Simulation summary

MnMoN$_2$ (space group P$\bar{6}$m2, hexagonal), +2% biaxial strain in the (11-20) plane / DFT-PBEsol / calculated bandgap energy: 0.00 eV
LiZrNbCu (space group Pmm2, orthorhombic) / DFT (LDA) / N(E) within ~0.2 eV of E$_F$: 0.776 states/eV per atom
Cr3Si-type Nb$_3$Sb, -1% uniaxial strain along [110] / DFT-PBE / calculated bandgap energy: 0.00 eV [observed: unstrained Nb3Sb (Pm-3n): band gap 0 eV (a metal, no gap)]
ordered Ge$_{0.5}$Si$_{0.5}$C (space group P3m1, trigonal) / DFT-PBEsol (remark: doubtful: the cell isn't fully relaxed) / N(E) within ~0.4 eV of E$_F$: 0.209 states/eV per atom